We ran r2SCAN meta-GGA on Nb5Hf (space group C2/m) and found that its volume is 19 Å³/atom.
When BaSr₃S₄ (space group P4/mmm, No. 123) is calculated with DFT (PBEsol), the volume is 28 Å³/atom.
When MgYScAl (space group F4̄3m, No. 216) is calculated with DFT (PBEsol), the phonon-limited resistivity at 300 K is 30 μΩ cm.
When L21 TaFe₂Al (ε_biax = +0.8% in the (110) plane) is calculated with MS2, the calculated band gap is 0.9 eV.
When AgInGeS₄ (space group I4̄, No. 82) is calculated with DFT (PBEsol), the mean electron effective mass is 0.22 m_e.
We ran HISS+SOC on Ba₂Sb (space group Fm3̄m, No. 225) (remark: without LO-TO splitting) and found that its highest zone-center phonon frequency is 108 cm-1.
We ran HSE06 hybrid DFT on NaAsS₂ (space group Pm, No. 6) and found that its calculated band gap is 0.9 eV. When NaAsS2 (P21/c) is measured, the band gap is 2.23 eV.
We ran PBEsol+DMFT on MgRuPb₂O₆ (space group C2/m, No. 12) and found that its largest lasting moment of a d shell in the paramagnet is 1.190 μB and its largest instantaneous moment of a d shell is 1.977 μB.
When ZrMn3CoCu (space group R3m) is calculated with SevenNet-l3i5 (machine-learned potential), the bulk modulus is 147 GPa.
When CdSnGeZnSe₄ (space group Pm, No. 6) is calculated with DD-r²SCANH, the calculated band gap is 1.1 eV.
When HfTiOS (space group R3m, No. 160) is calculated with MACE-MPA-0 (machine-learned potential), the shear modulus (Hill average) is 71.02 GPa, the Young's modulus (Hill average) is 185.8 GPa, the elastic constant C11 is 241.0 GPa, the elastic constant C12 is 88.47 GPa, the elastic constant C13 is 131.3 GPa and the elastic constant C33 is 288.7 GPa.
When GaNbO₄ (space group Cmcm, No. 63) is calculated with HSE06 hybrid DFT, the calculated smallest direct gap is 5.514 eV.
When SnGe₂ (space group P3̄m1, No. 164) (ε_biax = +0.5% in the (0001) plane) is calculated with DFT-LDA, the volume is 26 Å³/atom.
When Pt₅InP (space group P4/mmm, No. 123) (same cell size and shape as Pt₅AlP) is calculated with DFT-LDA, the calculated band gap is 0.0 eV.
We ran WC on CsScC₂S₆ (space group R3̄, No. 148) (same cell size and shape as CsAlC₂S₆) and found that its calculated smallest direct gap is 1.116 eV.
When V3Cu2 (space group I4/mmm) (at 4 GPa) is calculated with HSE06 hybrid DFT, the calculated band gap is 0.0 eV.
We ran MS1 on FrYTe₂ (space group P6₃/mmc, No. 194) and found that its calculated band gap is 1.7 eV.
We ran r2SCAN meta-GGA on HgZnSTe (space group I2₁2₁2₁, No. 24) (uniaxially strained by -0.75% along [001]) and found that its volume is 27 Å³/atom.
When 1T-TaS₂ (ε_biax = +1.2% in the (0001) plane) is calculated with HSE06+D3(BJ), the calculated band gap is 0.0 eV.
We ran r2SCAN meta-GGA on GeTe₂ (space group P3̄m1, No. 164) and found that its density of states within about 0.4 eV of the Fermi level is 0.587 states/eV per atom.
When Ca₂V₂O₇ (space group C2/m, No. 12) is calculated with r2SCAN meta-GGA, the bulk modulus is 80 GPa.
We ran HSE06 hybrid DFT on Cu2ScGaS4 (space group I-4) (remark: doubtful) and found that its hole mass (harmonic mean over directions) is 1.311 m_e.
We ran N12 on Ag₂CdSiO₄ (space group I4̄2m, No. 121) and found that its volume is 14 Å³/atom.
We ran CHGNet 0.3.0 (machine-learned potential) on MgB₂GeN₄ (space group I4̄2m, No. 121) (external pressure of 4 GPa) and found that its volume is 8 Å³/atom.